SbO2F [P21/c] by r2SCAN+rVV10 => shear modulus 44 GPa, Young's modulus 108 GPa
Sc₁₇Ti₄Ta₄C₂₁ [No. 2] by r2SCAN => shear modulus 119 GPa, Young's modulus 284 GPa
MnIr₄ [No. 87] by r2SCAN => shear modulus 180 GPa, Young's modulus 449 GPa
Hf₂Zr₃TaC₃N₃ [No. 10] by PBEsol => shear modulus 190 GPa, Young's modulus 463 GPa
Y₂AlCr₂F₁₅ [No. 167] by r2SCAN => shear modulus 28 GPa, Young's modulus 54 GPa
hollandite TiO2 [I4/m] by r2SCAN+U => shear modulus 42 GPa, Young's modulus 113 GPa; vs expt.: TiO2 (phase not stated): shear modulus = 110 GPa (typical, dense ceramic), Young's modulus = 290 GPa (ceramic)
ZrCo₂Be₂ [No. 12] by r2SCAN => shear modulus 58 GPa, Young's modulus 153 GPa
Bi₃SCl₇ [No. 156] by r2SCAN+D4 => shear modulus 7 GPa, Young's modulus 19 GPa
Mn₂TiN₃ [No. 164] by r2SCAN => shear modulus 113 GPa, Young's modulus 284 GPa
La₄Si₂PO₈Cl [No. 11] by r2SCAN => shear modulus 48 GPa, Young's modulus 118 GPa
TaZnGa2 [P4/mmm] by PBEsol => shear modulus 51 GPa, Young's modulus 136 GPa
Na2O2 [I41/acd] by r2SCAN => shear modulus 24 GPa, Young's modulus 63 GPa
C15 NbCr₂ [No. 227] by r2SCAN => shear modulus 64 GPa, Young's modulus 177 GPa; vs expt.: shear modulus = 81.7 GPa (experiment quoted from Thoma et al. 1997), Young's modulus = 220 GPa (Laves)
Sr₆Zn₃Ga₂Ge₂Se₁₆ [No. 199] by r2SCAN+rVV10 => shear modulus 21 GPa, Young's modulus 54 GPa
Ir2SiS3 [Pc] by r2SCAN+rVV10 => shear modulus 122 GPa, Young's modulus 302 GPa
tetragonal PdS by r2SCAN => shear modulus 36 GPa, Young's modulus 98 GPa